First-principles data

VPO5 (C2/c) was studied in LAK, where its V/N equals 11.2 Å3/atom. Experimentally, VPO5 (Pnma) has a volume of 11.87 Å³/atom (diffraction).
Within PBEsol, Ti4FeAu3 (P4/mmm) (-1.5% biaxial strain in the (110) plane) is found to have a V/N of 15.2 Å3/atom.
ZrCrSb (Pnma) was studied in r2SCAN, where its V/N equals 19.9 Å3/atom.
LiS (P63/mmc) was studied in PET-OMat-S (machine-learned potential), where its V/N equals 16.4 Å3/atom.
Within PBEsol, Y2Co4In3 (P-3m1) is found to have a V/N of 16.9 Å3/atom.
ordered In0.4Ga0.6As0.6Sb0.4 (R3m) (+0.75% [0001] uniaxial strain) was studied in optPBE-vdW, where its V/N equals 29.2 Å3/atom.
URh2Si2 (Fmmm) (+1.5% isotropic strain within the (110) plane) was studied in SevenNet-l3i5 (machine-learned potential), where its V/N equals 16.6 Å3/atom. When unstrained URh2Si2 (I4/mmm) is measured, the volume is 16.10 Å³/atom (diffraction).
Within PBEsol, Y2TaNbN4O2 (Pm) is found to have a V/N of 12.8 Å3/atom.
Hf4TiW (Amm2) was studied in PBEsol, where its V/N equals 19.7 Å3/atom.
Within r2SCAN+D3(BJ), SnPt4S3Se7 (P3m1) is found to have a V/N of 21.2 Å3/atom.
Within PET-OMAD-S+D3(BJ) (machine-learned potential), cinnabar (HgS) (P3221) is found to have a V/N of 21.5 Å3/atom. Experiment gives it a volume of 23.55 Å³/atom (diffraction).
Within r2SCAN, Ta4IrCu3 (Pmmm) is found to have a V/N of 15.0 Å3/atom.
BaCa4Bi2O2 (Pmm2) was studied in r2SCAN, where its V/N equals 26.5 Å3/atom.
Within optB86b-vdW, HfNbLiCuSn4 (Pmm2) is found to have a V/N of 19.5 Å3/atom.
Within PET-OMat-S+D3(BJ) (machine-learned potential), S (P21/c) is found to have a V/N of 23.2 Å3/atom. Measurements on it find a volume of 24.30 Å³/atom (diffraction).
cubic GeTe (Fm-3m) (at 8 GPa) was studied in LDA, where its V/N equals 22.7 Å3/atom. Experiment gives GeTe (Fm-3m) at ambient pressure a volume of 27.27 Å³/atom (diffraction).